crystal, symmetry, system, theory, remark, result, measured
NbHfO4, No. 115, +2% biaxial strain parallel to (001), PET-MAD-S 1.6 (machine-learned potential), -, mean atomic volume 11 Å³/atom, -
Be, No. 194, P = 16 GPa, PET-OMAD-S (machine-learned potential), without LO-TO splitting, ω_max(Γ) 817 cm^-1, -
SnZnGe2O4, No. 8, -, LDA, -, mean atomic volume 13 Å³/atom, -
ZrSeS, No. 198, -, PBEsol, -, calculated density 5.208 g/cm3; average distance from each atom to its closest neighbor 2.589 Å; a-axis lattice constant 6.366 Å; average distance from the Se site to its 3 nearest neighbors 2.712 Å, -
Ir4GeSi3, R3, -, MACE-MPA-0 (machine-learned potential), -, ΔEf -0.5 eV atom⁻¹, -
Na3Cl2Br, I4/mmm, +1% biaxial strain in the (110) plane, r²SCAN+D3(BJ), -, computed lowest direct bandgap 5.448 eV, -
InBSb2, No. 156, -, MACE-MPA-0 (machine-learned potential), -, mean atomic volume 25 Å³/atom, -
MoW3O12, No. 107, -1.2% biaxial strain parallel to (001), PBEsol, -, mean atomic volume 14 Å³/atom, -
HfTaS2Te2, -, sheet, r2SCAN, -, density of electronic states g(E) within roughly 0.2 eV on either side of the Fermi level 0.465 states/eV per atom, -
Zn3CdS2Te2, No. 115, "(001) in-plane biaxial strain of +1.6%, no out-of-plane cell relaxation", HSE06@PBE, -, computed bandgap energy 1.5 eV, -
Ca2ZrTiO6, I4/m, on the lattice of Sr2ZrTiO6, PBE, -, average distance from each atom to its closest neighbor 2.117 Å; average distance from the Ca site to its 12 nearest neighbors 2.871 Å, -
BaCo2AsPO8, R3, -, r2SCAN, -, total magnetic moment per atom 0.5 μB/atom, -
Pb2TeSe, No. 26, -, HSE06, -, computed bandgap energy 0.8 eV, "PbSe0.5Te0.5 (alloy, Fm-3m): band gap 0.3 eV (300 K, optical gap)"
Ga3SbN4, Cm, -, MACE-MPA-0 (machine-learned potential), doubtful: the cell is unstable against strain in DFT, B0 105 GPa, -
TaSe2, No. 194, -, PBE+D3(BJ), -, mean atomic volume 21 Å³/atom, volume 21.58 Å³/atom (diffraction)
Ta2O5, No. 65, under uniaxial strain of +1.6% in the [010] direction, PW91, -, computed lowest direct bandgap 2.790 eV, "unstrained Ta2O5 (Amm2): band gap 4.0 eV (powder, diffuse reflectance)"
Ba2CsPCl2, No. 187, -, LDA, doubtful, reciprocal of the direction-averaged inverse hole effective mass 2.738 m0, -
Al3Ga3Sc2N8, No. 6, -, PBEsol, -, reciprocal of the direction-averaged inverse hole effective mass 0.671 m0, -
NiCoRu2Si8, No. 166, -, LDA, -, density of electronic states g(E) within roughly 0.4 eV on either side of the Fermi level 0.391 states/eV per atom, -
V2TiHfO8, No. 3, -, PBEsol, -, density of electronic states g(E) within roughly 0.4 eV on either side of the Fermi level 0.385 states/eV per atom; spin polarization near EF 93.66 %; highest spin magnetic moment among all atomic sites 1.047 μB, -
Al3Ga3Y2N8, No. 6, -, PBE, -, me* 0.30 m0, -
SnRh, No. 194, constrained to the PtSn lattice, PBE, -, electronic DOS g(EF) 0.500 states/eV per atom; avg. Fermi velocity vF 6.236 10⁵ m/s, -
cubic K2TeBr6, Fm-3m, -, PBEsol, -, me* 0.34 m0, -
WTaO4, No. 65, -, PBE, -, density of electronic states g(E) within roughly 0.2 eV on either side of the Fermi level 0.494 states/eV per atom, -
In5AlP6, Cm, +3% uniaxial strain along [001], PBEsol, -, mean atomic volume 25 Å³/atom, -
Pd2B, I4/mcm, -, PBEsol, -, calculated density 10.76 g/cm3; average distance from each atom to its closest neighbor 2.314 Å; a-axis lattice constant 5.358 Å; lattice parameter c 4.811 Å; average distance from the Pd site to its 15 nearest neighbors 2.708 Å, "Pd2B (orthorhombic, Pnnm): density 9.93 g/cm³ (theoretical density)"
In6TeSSe4, -, "ultrathin sheet, uniaxial strain of +3.2% in the sheet plane, transverse to the shortest primitive vector, no Poisson relaxation", PBE, doubtful, conduction band minimum below the vacuum level 4.6 eV, -
MnFe2Ni, C2/m, -, PET-OMat-S (machine-learned potential), -, mean atomic volume 11 Å³/atom, -
MgOsYLu, No. 216, under uniaxial strain of -0.8% in the [110] direction, revPBE, -, density of electronic states g(E) within roughly 0.2 eV on either side of the Fermi level 0.600 states/eV per atom; avg. Fermi velocity vF 4.538 10⁵ m/s, -
NiV3Li3O8, No. 5, -, r2SCAN, -, "computed band gap on the k-point mesh, which may exceed the true gap (0 if below 0.1 eV) 0.37 eV", -
Ga5PAs3Sb, No. 8, constrained to the In5PAs3Sb lattice, r2SCAN, -, computed bandgap energy 0.0 eV, -
Re2SSe2Te, P3m1, -, LDA, doubtful: it includes the strain energy of another functional's geometry, ΔEf -0.1 eV atom⁻¹, -